Computed values

We ran PBE on BaY2NiO5 in Immm, No. 71 and found that its theoretical E_g is 0.93 eV. Experimentally, it has a band gap of 2.3 eV (photoemission and inverse photoemission).

When Rb2Sr2W2O9 in P-3m1 is calculated with r2SCANh, the theoretical E_g is 3.61 eV.

We ran r2SCAN on Y2ZnSb4 in I-4m2 (no spin) and found that its theoretical E_g is 0.00 eV.

When TaRuSn in F-43m, No. 216 is calculated with r2SCAN, the theoretical E_g is 0.00 eV.